Compound & Symmetry & Method & Bulk modulus K [GPa] & lab value \\
\hline
MnGa2 & P4/mmm & DFT-PBEsol & 115 & - \\
Sn(SCN)2 & P-1 & r2SCAN+rVV10 & 16 & - \\
intermetallic Y5Co2Au & I4/mcm & DFT-r2SCAN & 65 & - \\
intermetallic Rh5Pt2 & I4/mmm & DFT-r2SCAN & 280 & - \\
vanadium boride V3B2 & P4/mbm & DFT-r2SCAN & 270 & - \\
Zr3SnO8 & P2 & DFT-r2SCAN & 155 & - \\
copper cadmium gallium telluride CuCd2GaTe4 & I-4 & r2SCAN+rVV10 & 49 & - \\
Ba4Bi2O & I4mm & r2SCAN+rVV10 & 34 & - \\
intermetallic Sc6Ru5Zn & Immm & DFT-r2SCAN & 138 & - \\
intermetallic PrAuIn & P-62m & DFT-r2SCAN & 83 & - \\
titanium manganese silicide TiMnSi2 & Pbam & DFT-r2SCAN & 156 & - \\
rhombohedral BaTiO3 & R3m & r2SCAN+rVV10 & 125 & bulk modulus = 124 GPa (rhombohedral perovskite, 175 K, high-pressure neutron powder diffraction) \\
Sr2P2O7 & Pnma & r2SCAN+rVV10 & 71 & - \\
AgIn3As2Se2 & P-4m2 & r2SCAN+rVV10 & 56 & - \\
MnNi4 & I4/m & r2SCAN+rVV10 & 196 & - \\
copper hafnium telluride Cu4HfTe4 & R3m & r2SCAN+rVV10 & 48 & - \\